Simulation summary

As measured, the (10-10) surface of GaN (P63mc) has an electron affinity of 4.06 eV ((10-10) face, scanning tunnelling spectroscopy in vacuum). Within HSE06@PBE, a (101̄0) slab of α-GaN (11.2 Å film) is found to have an electron affinity of 3.90 eV.

Within HSE06@PBE, a (110) slab of ordered Al₀.₅In₀.₅N (P4/mmm) (4.4 Å film) is found to have an ionization energy of 4.46 eV.

Within LDA, a (010) slab of TiSiO₄ (Cmmm) (12.5 Å film) is found to have an ionization energy of 7.95 eV.

In experiments on bulk MgO (Fm-3m), the band gap is 7.8 eV. Within HSE06@PBE, a (112̄0) slab of B4 MgO (9.9 Å film) is found to have a theoretical smallest direct gap of 4.739 eV.